Compound & Symmetry & experiment & Functional & Volume [Å³/atom] \\
\hline
Nb4O5N3 & Cm & - & r2SCAN & 13.5 \\
Ba2MgTeO6 & R-3m & - & r2SCAN & 14.0 \\
KNaSi10O21 & P2/c & - & r²SCAN+rVV10 & 13.5 \\
Cu$_{5}$Si & P-62m & - & r2SCAN & 11.5 \\
CuZn$_{7}$Ge$_{7}$TaO$_{24}$ & P1 & - & r²SCANh & 9.4 \\
B3CN3 & Cc & - & r2SCAN & 9.3 \\
PtNiO$_{3}$ & P2$_{1}$/c & - & r²SCAN+U & 10.4 \\
Rh$_{6}$NiMg$_{4}$As$_{6}$ & P4$_{2}$/mmc & - & r2SCAN & 15.4 \\
In$_{11}$Sc$_{3}$Rb$_{12}$O$_{26}$ & R3 & - & r2SCAN & 15.5 \\
Ni$_{3}$La$_{4}$O$_{12}$ & C2/m & - & r2SCAN & 11.6 \\
Sn$_{4}$Sc$_{4}$Ba$_{5}$K & P4/mmm & - & r²SCAN+rVV10 & 38.5 \\
RbReO4 & I41/a & - & r2SCAN & 18.8 \\
IrSiTe$_{3}$ & P-31m & - & r²SCAN+rVV10 & 27.6 \\
Be$_{2}$TiC$_{2}$ & Pnnm & - & r2SCAN & 9.1 \\
PrCo2Ga & Pmma & volume 17.41 Å³/atom (diffraction) & r2SCAN & 18.0 \\
MnTeO$_{5}$ & P2$_{1}$/c & - & r²SCAN+U & 10.4 \\
SnGe4Si3 & P-43m & - & r²SCAN+rVV10 & 22.8 \\
NaSr$_{4}$GdAg$_{6}$As$_{6}$O$_{24}$ & P-1 & - & r2SCAN & 14.8 \\
Ta$_{4}$H$_{3}$ & I-43d & - & r²SCAN+rVV10 & 11.2 \\
ZrCuGe & Pnma & - & r2SCAN & 16.1 \\
Ac$_{5}$BaSb$_{2}$Te$_{4}$ & P4/mmm & - & r²SCAN+rVV10 & 38.4 \\
SnSc$_{2}$Y$_{2}$SiO & P4/nmm & - & r2SCAN & 20.9 \\
double perovskite La$_{2}$LiSbO$_{6}$ & - & volume 12.81 Å³/atom (diffraction) & r2SCAN & 12.9 \\
Ti$_{7}$O$_{6}$N$_{3}$ & P-31m & - & r2SCAN & 10.2 \\
ZnCsSi$_{3}$As$_{5}$ & P222$_{1}$ & - & HSE06+D3 & 23.0 \\
Mn$_{5}$Ba$_{4}$Rb$_{2}$TeO$_{18}$ & P-3m1 & - & r²SCAN+U & 14.4 \\
SnCu$_{2}$CaS$_{4}$ & P3$_{1}$21 & - & HSE06 & 21.7 \\
Sc$_{4}$Fr$_{2}$O$_{7}$ & P2$_{1}$/c & - & r²SCAN+rVV10 & 15.8 \\
NaGe$_{10}$MoTe$_{8}$Se$_{4}$ & P3m1 & - & r²SCAN+rVV10 & 25.6 \\
InHf3S6 & R-3m & - & r²SCAN+rVV10 & 23.1 \\
Ca$_{4}$Li$_{4}$Si$_{2}$S$_{5}$ & R-3m & - & r2SCAN & 19.6 \\
hcp Au & - & volume 17.77 Å³/atom (diffraction) & r²SCAN+rVV10 & 17.2 \\